Calculated properties

We ran r²SCAN+rVV10 on rhombohedral TiKTe2 (R-3m) and found that its average volume per atom is 30 Å^3/atom. We ran r2SCAN on tetragonal Re2Mo3Ba3Cs2O20 (I-4) and found that its density is 4.93 g cm⁻³, its energy relative to competing phases is 27 meV/atom and its cohesive energy of the solid is 5.66 eV per atom. We ran r²SCAN+rVV10 on monoclinic Gd2GeO5 (P21/c) and found that its bulk modulus is 128 GPa. When the (110) facet of cubic K2CsSb is calculated with HSE06, as a correction to r²SCAN+rVV10, the HSE06 ionisation potential (IP) is 3.10 eV and the electron affinity χ calculated with HSE06 is 1.07 eV. Experimentally, K2CsSb (Fm-3m) has an ionisation energy of 2.1 eV (film). Experimentally, K2CsSb (cubic, Fm-3m) has an electron affinity of 1.1 eV (p-type photocathode).